Calculated properties

1. Cu$_{2}$CdSnS$_{3}$Se in P1, no. 1: r2SCAN cell volume per atom 22.0 Å³ per atom
2. Zn$_{4}$NiAuGa$_{2}$ in P4/mmm, no. 123: r2SCAN cell volume per atom 14.9 Å³ per atom
3. MoNbAs$_{3}$ in C2/m, no. 12, -0.8% biaxial strain in the (100) plane: r2SCAN cell volume per atom 18.3 Å³ per atom
4. ordered La$_{2}$GeS$_{0.5}$Se$_{0.5}$ in Imma, no. 74, Imma order with 62% unlike pairs: MACE-MPA-0 (machine-learned potential) cell volume per atom 29.0 Å³ per atom
5. HfRh$_{4}$In$_{2}$Si in P4/mmm, no. 123, +1% biaxial strain in the (001) plane: PBEsol cell volume per atom 15.5 Å³ per atom
6. ZrS$_{2}$O$_{6}$ in P$\bar{3}$m1, no. 164: r2SCAN+D3(BJ) cell volume per atom 14.6 Å³ per atom
7. Mg4Rh2PtAu in R-3m, +1% biaxial strain in the (0001) plane: PET-OMAD-S (machine-learned potential) cell volume per atom 15.4 Å³ per atom
8. CuO$_{2}$F in C222$_{1}$, no. 20, -1% biaxial strain in the (001) plane: vdW-DF-C09 cell volume per atom 10.0 Å³ per atom
9. MgCdHg2S4 in R3m: PBEsol cell volume per atom 24.6 Å³ per atom
10. ordered Cu$_{2}$SiSe$_{0.5}$S$_{0.5}$Te$_{2}$ in Cm, no. 8: HSE06 cell volume per atom 23.7 Å³ per atom
11. Sc$_{5}$Co$_{4}$Pb in P4/mmm, no. 123: PBEsol cell volume per atom 16.5 Å³ per atom
12. La2GeCl2 in R-3m: rev-vdW-DF2 cell volume per atom 30.3 Å³ per atom
13. V$_{3}$Ta$_{5}$ in P4/mmm, no. 123, -1% biaxial strain in the (001) plane: PBEsol cell volume per atom 15.7 Å³ per atom
14. Ti$_{3}$VB$_{4}$ in Cm, no. 8: r2SCAN cell volume per atom 10.2 Å³ per atom
15. LaPd$_{3}$Ni$_{2}$ in P6/mmm, no. 191: MACE-MPA-0 (machine-learned potential) cell volume per atom 17.3 Å³ per atom
16. C$_{2}$H$_{6}$Cl$_{5}$TaTe in Cmc2$_{1}$, no. 36: r2SCAN+D3(BJ) cell volume per atom 17.5 Å³ per atom; vs measured: volume = 17.25 Å³/atom (100 K, diffraction)
17. Ni$_{3}$AlSi$_{2}$ in P4/mmm, no. 123, at 2.5 GPa: PET-OMat-S (machine-learned potential) cell volume per atom 11.3 Å³ per atom
18. ZrTi$_{2}$V$_{6}$ in C2/m, no. 12, at 15 GPa: PBEsol cell volume per atom 13.4 Å³ per atom
19. Ag$_{4}$WO$_{5}$ in I4/m, no. 87, -2% biaxial strain in the (001) plane: r2SCAN cell volume per atom 13.4 Å³ per atom
20. Mn2Ag in I4/mmm: PBEsol (remark: not the ground state) cell volume per atom 14.3 Å³ per atom
21. EuAgTeF in P4/nmm, no. 129: PBEsol cell volume per atom 21.1 Å³ per atom
22. CsRb2ReO4 in I-4: HSE06 cell volume per atom 22.7 Å³ per atom
23. CaTlO$_{3}$ in Pm$\bar{3}$m, no. 221: PBEsol cell volume per atom 14.6 Å³ per atom
24. ordered ZrSnS$_{2.5}$Se$_{1.5}$ in P3m1, no. 156: PET-MAD-S 1.6+D3(BJ) (machine-learned potential) cell volume per atom 23.9 Å³ per atom